Computed values

As measured, Si (Fd-3m) has a volume of 20.02 Å³/atom (298 K, diffraction). Calculations on Si [Cmmm] with SG4 yield an atomic volume of 14.6 Å^3/atom.
With DD-RSH-CAM, we obtain for RbKSb2S4 [C2] (+1.6% biaxial strain in the (001) plane) a calculated band gap of 3.14 eV.
Calculations on CoNi3Al2 [#10] with HISS (remark: doubtful: it relaxed to a cell whose proportions differ from the given one's by over 8%) yield an atomic volume of 11.8 Å^3/atom.
With DFT-LDA, we obtain for RbFeSe2 [#119] (remark: not the ground state) a magnetization M of 0.00 μB/atom.
Calculations on NbCo2Zn [Fm-3m] (+2.4% biaxial strain in the (001) plane) with N12 yield a magnetization M of 0.17 μB/atom.
Calculations on Ta5V [#65] with r2SCAN meta-GGA yield an electrical resistivity at 300 K of 24.2 uOhm cm.
Calculations on Ba2Ag3Ga [#25] with MACE-MPA-0 (machine-learned potential) yield an atomic volume of 30.2 Å^3/atom.
Calculations on WRuAl2 [Amm2] (on the lattice of WRuIr2) with r²SCAN+SOC yield an average DOS within approximately ±0.2 eV of the Fermi level of 0.680 states/eV per atom.